Relaxed structures from a DFT study of As on Pb's site in PbSe (Fm-3m)

They can include metastable forms and reference structures, such as a clean host or a free molecule. Learned potentials proposed many of the starting structures, and made any amorphous part.

A periodic cell (AsPb26Se27, charge +1), relaxed in r2SCAN+rVV10:
54
Lattice="9.2109 0 -9.2109 0 9.2109 -9.2109 9.2109 9.2109 0" pbc="T T T"
Pb 12.384 12.371 -18.372
As 9.493 9.414 -18.148
Se 9.201 9.25 -15.695
Se 12.23 12.281 -15.404
Se 15.305 15.34 -15.431
Pb 6.163 9.219 -15.326
Pb 15.4 12.301 -15.303
Pb 9.271 12.375 -15.259
Pb 12.35 15.356 -15.293
Pb 12.396 9.225 -15.247
Se 9.148 6.118 -12.356
Se 6.054 9.196 -12.374
Pb 3.109 9.218 -12.269
Se 12.195 9.199 -12.33
Se 9.151 12.243 -12.328
Se 15.295 12.245 -12.345
Se 12.205 15.339 -12.335
Pb 6.192 6.143 -12.239
Pb 9.266 9.215 -12.218
Pb 6.183 12.291 -12.247
Pb 12.344 12.3 -12.242
Pb 9.261 15.39 -12.195
Se 6.07 6.117 -9.278
Se 12.199 6.148 -9.265
Se 9.1 9.116 -9.324
Se 15.299 9.199 -9.256
Se 6.099 12.241 -9.278
Se 12.235 12.277 -9.259
Se 9.161 15.349 -9.264
Se 9.194 2.652 -9.231
Pb 6.164 3.048 -9.167
Pb 3.113 6.121 -9.159
Pb 9.263 6.198 -9.166
Se 2.728 9.247 -9.229
Pb 6.211 9.218 -9.165
Pb 12.41 9.232 -9.162
Pb 9.268 12.41 -9.163
Pb 6.237 15.389 -9.172
Se 6.104 3.05 -6.213
Se 3.015 6.134 -6.2
Se 9.16 6.15 -6.228
Se 6.097 9.2 -6.231
Se 12.229 9.213 -6.195
Se 9.168 12.279 -6.192
Pb 3.147 3.104 -6.075
Pb 0.063 6.117 -6.109
Pb 6.196 6.15 -6.094
Pb 9.268 9.231 -6.021
Pb 0.055 3.046 -3.058
Se 3 3.049 -3.117
Se 6.077 6.127 -3.14
Se 9.171 9.202 -3.127
Pb 3.128 6.149 -3.023
Pb 6.246 9.212 -2.975

A periodic cell (AsPb26Se27, charge -1), relaxed in r2SCAN+rVV10:
54
Lattice="9.2109 0 -9.2109 0 9.2109 -9.2109 9.2109 9.2109 0" pbc="T T T"
Se 12.264 12.285 -15.36
Pb 9.181 6.177 -15.317
Se 9.197 9.223 -15.315
Pb 12.204 9.213 -15.343
Se 15.327 15.339 -15.318
Se 12.382 15.292 -12.368
Pb 6.174 6.136 -12.284
Se 6.131 9.229 -12.269
Pb 9.2 9.239 -12.344
Se 12.293 9.208 -12.291
Pb 6.154 12.288 -12.256
Pb 12.292 12.263 -12.301
Se 15.368 12.296 -12.259
Se 9.24 12.357 -12.257
Pb 9.29 15.395 -12.29
Pb 12.318 18.369 -12.327
Pb 9.215 3.11 -12.225
Se 9.246 6.186 -12.228
Pb 15.341 9.221 -12.217
As 9.953 17.579 -9.963
Pb 12.282 15.369 -9.297
Se 9.192 3.123 -9.187
Pb 12.21 3.098 -9.222
Se 6.102 6.136 -9.195
Pb 9.194 6.068 -9.195
Se 12.25 6.163 -9.231
Pb 15.322 6.18 -9.194
Pb 6.169 9.207 -9.182
Pb 12.342 9.227 -9.206
Se 15.309 9.218 -9.198
Se 3.088 9.306 -9.171
Se 9.17 9.263 -9.175
Pb 9.195 12.238 -9.207
Pb 15.395 12.226 -9.2
Se 6.109 12.301 -9.188
Se 12.266 12.331 -9.228
Se 9.073 15.297 -9.042
Pb 9.187 3.022 -6.19
Se 3.065 6.145 -6.176
Pb 12.268 6.129 -6.179
Pb 9.167 9.209 -6.169
Pb 15.397 9.203 -6.199
Pb 12.246 12.277 -6.158
Se 6.117 3.068 -6.113
Pb 6.12 6.136 -6.128
Se 9.211 6.144 -6.09
Se 6.115 9.203 -6.115
Se 12.27 9.219 -6.131
Pb 6.14 12.263 -6.149
Se 9.193 12.303 -6.103
Se 3.094 3.061 -3.086
Pb 3.084 6.131 -3.09
Se 9.169 9.345 -3.109
Se 6.19 6.157 -3.049

A periodic cell (AsPb26Se27, charge +1), relaxed in r2SCAN+rVV10:
54
Lattice="9.2109 0 -9.2109 0 9.2109 -9.2109 9.2109 9.2109 0" pbc="T T T"
Se 15.419 15.38 -15.357
Pb 18.372 15.39 -15.405
Se 9.253 9.227 -15.319
Se 12.346 12.3 -15.33
Pb 9.17 9.2 -12.438
Pb 12.234 12.283 -12.367
Pb 15.283 15.324 -12.391
Se 9.257 6.144 -12.278
Se 6.191 9.214 -12.275
Se 15.408 12.29 -12.272
Se 12.32 15.377 -12.256
Se 12.331 9.227 -12.235
Se 9.261 12.287 -12.239
Pb 9.163 6.04 -9.3
Pb 6.02 9.199 -9.296
Pb 12.221 9.217 -9.289
Pb 9.17 12.247 -9.292
Pb 15.317 12.314 -9.305
Pb 12.261 15.388 -9.298
Se 9.266 3.101 -9.199
Se 6.188 6.147 -9.214
Se 12.333 6.18 -9.19
Se 3.147 9.228 -9.213
Se 15.691 9.179 -9.241
Se 9.334 9.34 -9.157
Se 6.228 12.283 -9.207
Se 12.358 12.316 -9.187
Se 9.238 15.752 -9.224
Pb 9.17 3.042 -6.264
Pb 2.971 9.221 -6.276
Pb 9.168 9.215 -6.273
Pb 6.086 6.13 -6.226
Pb 12.242 6.143 -6.215
Pb 15.327 9.215 -6.191
Pb 6.092 12.287 -6.228
Pb 12.235 12.291 -6.221
Se 6.217 3.088 -6.139
Se 3.131 6.182 -6.123
Se 9.273 6.18 -6.134
Se 6.229 9.229 -6.145
Se 12.375 9.233 -6.089
Se 9.276 12.311 -6.112
Pb 6.08 3.076 -3.176
Pb 3.028 6.129 -3.162
Pb 9.158 6.063 -3.204
Pb 6.04 9.206 -3.218
Se 6.192 6.147 -3.069
Pb 12.265 9.212 -3.134
Pb 9.158 12.308 -3.148
Se 3.118 3.086 -3.037
Se 9.226 9.18 -2.75
As 8.932 9.003 -0.306
Pb 2.987 3.039 -0.079
Pb 6.048 6.056 -0.095

A periodic cell (AsPb26Se27, charge -1), relaxed in r2SCAN+rVV10 with forces of up to 0.10 eV/Å left:
54
Lattice="9.2109 0 -9.2109 0 9.2109 -9.2109 9.2109 9.2109 0" pbc="T T T"
Pb 12.218 9.23 -15.427
Pb 18.381 15.443 -15.43
Pb 6.117 9.214 -15.28
Se 9.268 9.216 -15.346
Se 12.326 12.317 -15.318
Se 15.386 15.311 -15.31
Pb 9.241 9.183 -12.403
Se 9.27 6.092 -12.325
Pb 3.17 9.213 -12.303
Pb 6.12 12.216 -12.312
Pb 12.27 12.23 -12.338
Se 9.287 12.282 -12.282
Se 12.337 15.308 -12.259
Pb 15.333 15.303 -12.313
Se 6.291 9.161 -12.158
Se 12.42 9.189 -12.244
Se 15.442 12.229 -12.208
Pb 12.136 3.006 -9.273
Pb 9.134 6.083 -9.297
Pb 12.189 9.224 -9.294
Pb 9.108 12.261 -9.315
Pb 12.215 15.443 -9.255
Se 9.127 15.732 -9.317
Se 9.194 3.187 -9.242
Se 6.114 6.097 -9.168
Se 12.251 6.128 -9.187
Pb 15.209 6.078 -9.232
Se 3.087 9.217 -9.167
Pb 6.03 9.186 -9.197
Se 9.244 9.384 -9.185
Pb 15.265 12.248 -9.229
Se 12.29 12.335 -9.178
Se 6.149 12.288 -9.149
Se 15.201 9.19 -8.939
Pb 9.157 3.011 -6.3
Pb 9.13 9.229 -6.251
Se 9.247 6.13 -6.183
Pb 6.091 6.153 -6.163
Pb 12.245 6.173 -6.187
Pb 6.092 12.233 -6.165
Pb 12.216 12.267 -6.212
Se 6.192 3.095 -6.079
Se 3.097 6.144 -6.122
Se 12.338 9.227 -6.085
Se 9.256 12.331 -6.142
Se 6.191 9.192 -6.023
Pb 9.198 6.071 -3.226
Se 9.506 9.175 -3.218
Pb 9.204 12.253 -3.167
Pb 3.061 6.147 -3.124
Se 3.145 3.091 -3.034
Se 6.191 6.041 -3.035
Pb 6.25 9.072 -2.97
As 8.47 8.824 -0.781

A periodic cell (AsPb63Se64, charge +1), relaxed in r2SCAN+rVV10:
128
Lattice="-12.2813 0 12.2813 0 12.2813 12.2813 -12.2813 12.2813 0" pbc="T T T"
Pb -3.068 3.033 0.042
Pb -9.217 9.181 0.046
Se -12.215 12.325 2.763
Pb -3.064 0.01 3.065
Pb -6.098 3.087 3.117
Se -3.034 3.07 3.099
Pb -9.161 6.149 3.118
Se -6.108 6.143 3.103
Pb -3.042 6.147 3.11
Pb -12.234 9.182 3.062
Se -9.179 9.215 3.101
Pb -6.099 9.206 3.111
Pb -9.166 3.083 6.183
Se -6.111 3.07 6.173
Se -9.181 6.142 6.173
Se -3.037 6.14 6.171
Pb -12.249 6.154 6.194
Pb -6.096 6.15 6.185
Pb -15.315 9.213 6.176
Se -12.25 9.215 6.155
Pb -9.174 9.207 6.182
Se -6.112 9.213 6.172
Pb -3.037 9.211 6.185
Pb -18.37 12.28 6.199
Se -15.326 12.282 6.15
Se -9.203 12.283 6.167
Pb -6.083 12.28 6.204
Se -12.251 15.339 6.169
Pb -15.324 15.354 6.181
Pb -12.25 18.448 6.204
Pb -12.241 12.289 6.258
Pb -9.217 0.008 9.216
Pb -12.242 3.033 9.213
Se -9.185 3.069 9.246
Pb -15.314 6.137 9.25
Se -12.253 6.128 9.246
Pb -9.179 6.145 9.242
Se -6.114 6.139 9.247
Se -15.325 9.21 9.24
Pb -12.252 9.186 9.219
Se -9.187 9.211 9.243
Pb -6.1 9.214 9.247
Se -3.041 9.213 9.243
Se -18.416 12.282 9.241
Pb -15.345 12.278 9.223
Se -12.271 12.271 9.152
Se -6.12 12.282 9.232
Se -15.323 15.346 9.242
Pb -18.385 15.351 9.242
Se -9.187 15.35 9.248
Pb -15.318 18.429 9.245
Se -12.253 18.422 9.237
Pb -18.391 9.217 9.251
Pb -9.152 12.282 9.26
Pb -3.002 12.282 9.286
Pb -12.25 15.38 9.255
Pb -12.245 21.529 9.289
Se -12.212 2.747 12.348
Se -15.318 6.131 12.314
Se -9.197 6.142 12.316
Pb -18.371 6.158 12.319
Pb -12.238 6.23 12.322
Se -12.263 9.132 12.301
Se -18.407 9.216 12.316
Pb -15.343 9.191 12.314
Pb -9.149 9.228 12.318
Se -6.109 9.208 12.314
Se -21.8 12.326 12.346
Pb -18.305 12.291 12.322
Se -15.411 12.272 12.294
Pb -12.218 12.314 12.346
Se -9.239 12.28 12.303
Pb -6.036 12.287 12.317
Se -3.053 12.287 12.308
Se -18.393 15.341 12.315
Se -12.256 15.309 12.307
Pb -21.383 15.433 12.329
Pb -15.308 15.382 12.315
Pb -9.171 15.361 12.319
Se -6.103 15.351 12.315
Pb -18.362 18.449 12.319
Se -15.326 18.425 12.313
Se -9.187 18.434 12.315
Pb -12.241 18.499 12.317
Pb -15.273 21.535 12.32
Se -12.246 21.491 12.315
As -24.272 12.544 12.573
Se -12.258 12.28 15.323
Se -12.247 6.142 15.366
Se -15.319 9.213 15.378
Pb -12.244 9.23 15.414
Se -9.18 9.219 15.382
Se -18.394 12.285 15.362
Pb -15.3 12.285 15.414
Pb -9.166 12.287 15.398
Se -6.105 12.285 15.376
Se -21.456 15.359 15.387
Pb -18.373 15.371 15.401
Se -15.313 15.352 15.379
Pb -12.242 15.359 15.391
Se -9.182 15.351 15.38
Pb -21.438 18.438 15.403
Se -18.388 18.425 15.384
Pb -15.319 18.431 15.394
Se -12.247 18.434 15.376
Pb -18.376 21.49 15.394
Se -15.315 21.497 15.379
Pb -21.383 12.293 15.463
Pb -24.514 15.431 15.46
Se -15.333 12.282 18.447
Se -12.251 9.207 18.454
Pb -12.246 12.284 18.524
Se -9.19 12.283 18.457
Se -12.25 15.348 18.459
Pb -21.445 15.367 18.471
Se -18.392 15.352 18.455
Pb -15.32 15.357 18.463
Se -21.462 18.423 18.456
Pb -18.377 18.432 18.467
Se -15.318 18.421 18.453
Pb -21.452 21.491 18.467
Se -18.392 21.495 18.454
Se -12.258 12.283 21.51
Se -15.322 15.344 21.525
Pb -18.385 15.354 21.526
Pb -21.457 18.428 21.527
Se -18.395 18.421 21.529
Se -21.47 21.494 21.527

A periodic cell (AsPb63Se64, charge +1), relaxed in r2SCAN+rVV10:
128
Lattice="-12.2813 0 12.2813 0 12.2813 12.2813 -12.2813 12.2813 0" pbc="T T T"
Se -3.09 3.07 3.039
Se -6.165 6.143 3.038
Pb -3.104 6.137 3.039
Se -9.243 9.218 3.038
Pb -6.181 9.21 3.036
Pb -9.285 12.283 2.995
Pb -12.32 9.257 3.072
Pb -15.345 12.278 3.066
Se -12.302 12.282 3.06
Pb -12.314 12.283 6.043
Se -6.165 3.069 6.114
Pb -3.105 3.074 6.102
Se -9.242 6.143 6.115
Pb -6.182 6.132 6.099
Se -3.099 6.139 6.109
Pb -0.031 6.115 6.083
Se -12.313 9.218 6.104
Pb -9.245 9.209 6.1
Se -6.173 9.211 6.107
Pb -3.119 9.194 6.09
Se -15.362 12.28 6.109
Se -9.231 12.282 6.117
Se -12.308 15.353 6.114
Pb -0.044 9.136 9.104
Pb -9.262 12.284 9.146
Pb -3.177 12.27 9.101
Pb -12.317 3.107 9.222
Se -9.239 3.07 9.189
Pb -6.177 3.074 9.175
Se -12.311 6.136 9.192
Pb -9.241 6.136 9.176
Se -6.169 6.139 9.181
Pb -3.119 6.127 9.16
Se -15.374 9.22 9.187
Pb -12.317 9.209 9.174
Se -9.25 9.217 9.184
Pb -6.19 9.194 9.162
Se -3.106 9.208 9.175
Pb -21.495 12.277 9.217
Se -18.451 12.28 9.199
Pb -15.403 12.281 9.158
Se -12.301 12.288 9.244
Se -6.163 12.28 9.196
Se -15.371 15.345 9.188
Pb -12.307 15.339 9.153
Se -9.236 15.352 9.185
Se -12.312 18.424 9.2
As -0.282 12.02 11.998
Pb -9.281 3.034 12.247
Pb -15.34 3.107 12.244
Se -15.367 6.136 12.249
Pb -6.196 6.115 12.249
Pb -3.175 9.136 12.236
Se -18.457 9.218 12.249
Pb -15.388 9.208 12.244
Pb -9.255 9.179 12.249
Se -6.173 9.22 12.247
Pb -21.49 9.255 12.242
Se -2.753 12.246 12.223
Pb -18.518 12.283 12.248
Pb -12.339 12.254 12.221
Pb -6.252 12.275 12.237
Pb -12.313 18.341 12.248
Se -15.359 18.424 12.249
Pb -6.18 18.417 12.249
Se -12.345 21.81 12.215
Se -12.308 3.075 12.252
Pb -12.31 6.075 12.251
Se -9.227 6.141 12.253
Se -12.308 9.257 12.253
Se -21.5 12.282 12.259
Se -15.315 12.288 12.259
Se -9.144 12.292 12.27
Pb -15.406 15.338 12.252
Se -18.445 15.354 12.252
Se -12.292 15.428 12.267
Pb -9.212 15.383 12.254
Se -6.151 15.351 12.252
Se -9.234 18.442 12.252
Pb -12.314 3.034 15.279
Se -12.307 6.142 15.332
Pb -9.243 6.134 15.319
Se -15.377 9.217 15.312
Pb -12.313 9.18 15.306
Se -9.241 9.212 15.321
Pb -6.181 9.209 15.322
Se -18.443 12.282 15.33
Pb -15.414 12.284 15.298
Pb -9.22 12.287 15.341
Se -6.139 12.281 15.328
Se -21.517 15.353 15.325
Pb -18.461 15.351 15.318
Se -15.375 15.352 15.324
Pb -12.307 15.384 15.348
Se -9.229 15.361 15.331
Pb -6.168 15.352 15.319
Se -18.447 18.423 15.318
Pb -15.384 18.418 15.328
Se -12.309 18.443 15.325
Pb -9.244 18.43 15.317
Se -15.38 21.496 15.319
Se -12.291 12.293 15.415
Pb -12.324 12.276 18.307
Se -12.315 9.22 18.388
Pb -9.24 9.209 18.381
Pb -18.483 12.284 18.359
Se -15.365 12.28 18.397
Se -9.234 12.281 18.422
Pb -6.188 12.284 18.374
Se -18.448 15.349 18.394
Pb -21.524 15.351 18.381
Pb -15.388 15.36 18.383
Se -12.309 15.35 18.409
Pb -9.242 15.351 18.393
Se -21.524 18.423 18.395
Pb -18.463 18.413 18.38
Se -15.381 18.423 18.393
Pb -12.313 18.417 18.38
Se -18.452 21.491 18.391
Pb -15.396 21.481 18.384
Pb -15.395 18.422 21.447
Pb -18.459 21.481 21.448
Se -15.374 15.349 21.468
Pb -18.458 15.36 21.454
Pb -21.514 18.418 21.458
Se -18.449 18.423 21.461
Se -21.523 21.496 21.464
Se -12.337 12.246 21.807

A periodic cell (AsPb26Se27, charge +1), relaxed in HSE06:
54
Lattice="9.2109 0 -9.2109 0 9.2109 -9.2109 9.2109 9.2109 0" pbc="T T T"
Pb 12.387 12.376 -18.367
As 9.496 9.434 -18.141
Se 9.206 9.262 -15.714
Se 12.235 12.287 -15.402
Se 15.304 15.34 -15.433
Pb 6.162 9.222 -15.325
Pb 15.401 12.306 -15.297
Pb 9.276 12.377 -15.255
Pb 12.354 15.357 -15.289
Pb 12.396 9.23 -15.247
Se 9.146 6.114 -12.364
Se 6.046 9.195 -12.381
Pb 3.108 9.222 -12.272
Se 12.188 9.2 -12.327
Se 9.148 12.242 -12.326
Se 15.293 12.244 -12.345
Se 12.204 15.339 -12.334
Pb 6.198 6.143 -12.234
Pb 9.262 9.207 -12.198
Pb 6.186 12.292 -12.244
Pb 12.348 12.307 -12.241
Pb 9.266 15.389 -12.189
Se 6.061 6.111 -9.281
Se 12.19 6.149 -9.266
Se 9.098 9.095 -9.329
Se 15.269 9.203 -9.253
Se 6.101 12.241 -9.279
Se 12.237 12.287 -9.261
Se 9.159 15.299 -9.266
Se 9.19 2.636 -9.235
Pb 6.154 3.046 -9.16
Pb 3.108 6.119 -9.154
Pb 9.265 6.207 -9.166
Pb 6.231 9.21 -9.169
Pb 12.412 9.232 -9.164
Se 2.709 9.26 -9.22
Pb 9.268 12.406 -9.163
Pb 6.242 15.388 -9.166
Se 6.102 3.05 -6.213
Se 3.016 6.134 -6.2
Se 9.16 6.152 -6.235
Se 6.099 9.201 -6.237
Se 12.236 9.215 -6.19
Se 9.166 12.287 -6.188
Pb 3.151 3.108 -6.071
Pb 0.068 6.117 -6.114
Pb 6.201 6.152 -6.093
Pb 9.266 9.23 -6.019
Se 9.175 9.204 -3.158
Pb 0.063 3.042 -3.068
Se 3.001 3.049 -3.115
Se 6.077 6.129 -3.139
Pb 3.13 6.15 -3.02
Pb 6.253 9.214 -2.971

A periodic cell (AsPb26Se27, charge -1), relaxed in HSE06:
54
Lattice="9.2109 0 -9.2109 0 9.2109 -9.2109 9.2109 9.2109 0" pbc="T T T"
Pb 12.213 9.226 -15.429
Pb 18.37 15.451 -15.429
Pb 6.109 9.213 -15.292
Se 9.273 9.216 -15.322
Se 12.332 12.319 -15.311
Se 15.391 15.311 -15.303
Pb 9.238 9.188 -12.394
Se 9.277 6.097 -12.331
Pb 3.158 9.211 -12.312
Pb 6.118 12.205 -12.315
Pb 12.279 12.233 -12.34
Se 9.302 12.294 -12.279
Se 12.345 15.308 -12.255
Pb 15.331 15.295 -12.312
Se 6.277 9.158 -12.17
Se 12.408 9.188 -12.237
Se 15.455 12.235 -12.194
Pb 12.137 3.015 -9.278
Pb 9.129 6.077 -9.301
Pb 12.191 9.226 -9.298
Pb 9.104 12.24 -9.322
Pb 12.216 15.447 -9.269
Se 9.107 15.751 -9.344
Se 9.201 3.215 -9.233
Se 6.107 6.103 -9.163
Se 12.253 6.126 -9.182
Pb 15.206 6.079 -9.232
Se 3.112 9.216 -9.161
Pb 6.039 9.189 -9.197
Se 9.247 9.382 -9.175
Pb 15.257 12.247 -9.229
Se 12.296 12.34 -9.174
Se 6.154 12.303 -9.136
Se 15.21 9.175 -8.966
Pb 9.152 3.017 -6.298
Pb 6.082 6.149 -6.171
Se 9.252 6.125 -6.186
Pb 12.242 6.173 -6.188
Pb 9.131 9.231 -6.249
Pb 6.088 12.233 -6.155
Pb 12.213 12.264 -6.216
Se 6.197 3.094 -6.073
Se 3.1 6.144 -6.121
Se 12.351 9.228 -6.077
Se 9.261 12.338 -6.136
Se 6.199 9.191 -6.032
Pb 9.2 6.068 -3.231
Se 9.485 9.16 -3.206
Pb 9.202 12.253 -3.171
Pb 3.054 6.144 -3.134
Se 3.153 3.091 -3.026
Se 6.193 6.03 -3.034
Pb 6.248 9.041 -2.967
As 8.458 8.826 -0.8

A periodic cell (AsPb26Se27, net moment 1 μB), relaxed in HSE06:
54
Lattice="9.2109 0 -9.2109 0 9.2109 -9.2109 9.2109 9.2109 0" pbc="T T T"
Pb 12.389 12.364 -18.371
As 9.504 9.458 -18.131
Se 9.172 9.262 -15.669
Se 12.24 12.303 -15.398
Se 15.312 15.334 -15.415
Pb 6.186 9.216 -15.327
Pb 15.407 12.294 -15.3
Pb 9.271 12.363 -15.253
Pb 12.359 15.374 -15.283
Pb 12.402 9.234 -15.238
Se 6.062 9.192 -12.366
Se 9.156 6.099 -12.349
Se 12.228 9.207 -12.343
Se 9.16 12.27 -12.333
Se 15.306 12.267 -12.334
Se 12.223 15.333 -12.326
Pb 6.206 6.151 -12.226
Pb 12.342 6.152 -12.225
Pb 3.104 9.214 -12.243
Pb 9.272 9.207 -12.25
Pb 6.187 12.264 -12.245
Pb 12.343 12.293 -12.235
Pb 9.27 15.4 -12.179
Se 9.07 9.1 -9.356
Se 6.078 6.097 -9.271
Se 12.213 6.144 -9.256
Se 15.273 9.206 -9.253
Se 2.755 9.26 -9.254
Se 6.095 12.27 -9.266
Se 12.239 12.307 -9.252
Se 9.2 2.66 -9.225
Pb 6.164 3.024 -9.167
Pb 3.118 6.144 -9.157
Pb 9.269 6.227 -9.163
Pb 6.177 9.209 -9.159
Pb 9.266 12.383 -9.168
Se 9.18 15.317 -9.248
Pb 6.252 15.402 -9.162
Pb 12.382 9.241 -9.146
Se 6.109 3.077 -6.199
Se 3.027 6.141 -6.191
Se 9.171 6.145 -6.215
Se 6.085 9.209 -6.199
Se 12.238 9.224 -6.189
Se 9.176 12.309 -6.189
Pb 3.149 3.095 -6.073
Pb 0.065 6.142 -6.105
Pb 6.207 6.152 -6.091
Pb 9.285 9.239 -6.049
Se 9.173 9.206 -3.155
Pb 0.054 3.019 -3.056
Se 3.018 3.075 -3.109
Se 6.087 6.107 -3.13
Pb 6.24 9.204 -2.979

A periodic cell (AsPb26Se27, charge +1), relaxed in DD-RSH-CAM with forces of up to 0.10 eV/Å left:
54
Lattice="9.2109 0 -9.2109 0 9.2109 -9.2109 9.2109 9.2109 0" pbc="T T T"
Pb 12.377 12.375 -18.368
As 9.492 9.422 -18.144
Se 9.202 9.258 -15.702
Se 12.239 12.282 -15.403
Se 15.305 15.342 -15.426
Pb 6.171 9.218 -15.326
Pb 15.398 12.307 -15.298
Pb 9.274 12.371 -15.261
Pb 12.35 15.351 -15.294
Pb 12.386 9.228 -15.25
Se 9.144 6.114 -12.363
Se 6.038 9.194 -12.388
Pb 3.106 9.218 -12.267
Se 12.197 9.202 -12.329
Se 9.15 12.243 -12.325
Se 15.291 12.248 -12.345
Pb 6.187 12.281 -12.251
Se 12.213 15.341 -12.33
Pb 6.202 6.147 -12.234
Pb 12.325 6.149 -12.234
Pb 9.255 9.204 -12.194
Pb 12.341 12.304 -12.246
Pb 9.266 15.393 -12.191
Se 6.062 6.109 -9.283
Se 12.194 6.147 -9.265
Se 9.1 9.102 -9.325
Se 6.1 12.243 -9.275
Se 12.238 12.281 -9.259
Se 9.168 15.327 -9.256
Se 9.195 2.643 -9.231
Pb 6.165 3.05 -9.168
Pb 3.112 6.123 -9.156
Pb 9.257 6.209 -9.176
Pb 6.238 9.204 -9.178
Pb 12.399 9.227 -9.17
Se 15.281 9.208 -9.243
Se 2.722 9.258 -9.222
Pb 9.267 12.392 -9.169
Pb 6.238 15.396 -9.165
Se 6.104 3.046 -6.214
Se 3.019 6.137 -6.2
Se 9.163 6.152 -6.232
Se 6.097 9.204 -6.231
Se 12.237 9.215 -6.192
Se 9.167 12.282 -6.191
Pb 3.148 3.111 -6.074
Pb 0.063 6.125 -6.108
Pb 6.197 6.147 -6.106
Pb 9.263 9.228 -6.03
Pb 0.053 3.048 -3.057
Se 3.007 3.046 -3.109
Se 6.076 6.127 -3.137
Se 9.185 9.208 -3.145
Pb 6.255 9.218 -2.968

A periodic cell (AsPb26Se27, charge -1), relaxed in DD-RSH-CAM:
54
Lattice="9.2109 0 -9.2109 0 9.2109 -9.2109 9.2109 9.2109 0" pbc="T T T"
Pb 12.217 9.228 -15.427
Pb 18.374 15.446 -15.432
Pb 6.12 9.212 -15.289
Se 9.271 9.214 -15.338
Se 12.329 12.323 -15.314
Se 15.389 15.309 -15.307
Pb 9.239 9.186 -12.395
Se 9.274 6.094 -12.333
Pb 3.16 9.211 -12.302
Pb 6.12 12.205 -12.312
Pb 12.282 12.233 -12.338
Se 9.298 12.289 -12.282
Se 12.341 15.306 -12.257
Pb 15.334 15.296 -12.31
Se 6.27 9.155 -12.177
Se 12.41 9.188 -12.242
Se 15.45 12.236 -12.199
Pb 12.139 3.014 -9.275
Pb 9.129 6.085 -9.302
Pb 12.193 9.225 -9.294
Pb 9.106 12.259 -9.319
Pb 12.213 15.444 -9.264
Se 9.104 15.758 -9.345
Se 9.195 3.202 -9.24
Se 6.105 6.099 -9.165
Se 12.247 6.123 -9.184
Pb 15.204 6.073 -9.229
Se 3.095 9.215 -9.164
Pb 6.038 9.188 -9.196
Se 9.246 9.38 -9.178
Pb 15.261 12.248 -9.227
Se 12.291 12.34 -9.177
Se 6.151 12.298 -9.139
Se 15.227 9.168 -8.981
Pb 9.155 3.016 -6.297
Pb 6.085 6.148 -6.167
Se 9.25 6.124 -6.191
Pb 12.246 6.174 -6.185
Pb 9.134 9.23 -6.246
Pb 6.091 12.234 -6.153
Pb 12.217 12.265 -6.211
Se 6.193 3.094 -6.077
Se 3.098 6.142 -6.122
Se 12.35 9.227 -6.078
Se 9.258 12.338 -6.141
Se 6.194 9.192 -6.03
Pb 9.202 6.063 -3.233
Se 9.469 9.153 -3.191
Pb 9.205 12.253 -3.168
Pb 3.058 6.143 -3.13
Se 3.149 3.091 -3.03
Se 6.195 6.031 -3.032
Pb 6.241 9.057 -2.975
As 8.494 8.857 -0.761

A periodic cell (AsPb26Se27, net moment 1 μB), relaxed in DD-RSH-CAM with forces of up to 0.10 eV/Å left:
54
Lattice="9.2109 0 -9.2109 0 9.2109 -9.2109 9.2109 9.2109 0" pbc="T T T"
Pb 12.383 12.361 -18.373
As 9.499 9.449 -18.136
Se 9.177 9.262 -15.67
Se 12.243 12.303 -15.396
Se 15.316 15.335 -15.414
Pb 6.186 9.215 -15.329
Pb 15.406 12.294 -15.303
Pb 9.269 12.361 -15.258
Pb 12.357 15.373 -15.285
Pb 12.397 9.233 -15.242
Se 6.063 9.193 -12.364
Se 9.158 6.102 -12.347
Pb 9.27 9.208 -12.257
Se 12.229 9.208 -12.339
Se 9.162 12.269 -12.331
Se 15.307 12.266 -12.333
Se 12.225 15.334 -12.324
Pb 6.203 6.148 -12.229
Pb 12.339 6.151 -12.226
Pb 3.102 9.214 -12.244
Pb 6.185 12.264 -12.247
Pb 12.341 12.293 -12.237
Pb 9.268 15.397 -12.184
Se 9.074 9.104 -9.352
Se 6.08 6.1 -9.269
Se 12.215 6.146 -9.254
Se 15.284 9.207 -9.251
Se 6.098 12.27 -9.265
Se 9.201 2.659 -9.224
Pb 6.168 3.028 -9.17
Pb 3.117 6.148 -9.158
Pb 9.267 6.21 -9.166
Pb 6.17 9.21 -9.161
Pb 12.38 9.241 -9.15
Se 2.754 9.259 -9.249
Se 12.24 12.306 -9.248
Pb 9.264 12.379 -9.17
Se 9.181 15.328 -9.246
Pb 6.248 15.4 -9.164
Se 6.112 3.076 -6.198
Se 3.029 6.142 -6.188
Se 9.174 6.148 -6.213
Se 6.089 9.21 -6.198
Se 12.239 9.225 -6.189
Se 9.179 12.308 -6.188
Pb 3.147 3.095 -6.074
Pb 0.064 6.145 -6.106
Pb 6.206 6.151 -6.093
Pb 9.281 9.239 -6.051
Pb 0.051 3.024 -3.052
Se 3.019 3.074 -3.106
Se 6.089 6.107 -3.128
Se 9.176 9.207 -3.144
Pb 6.236 9.203 -2.983
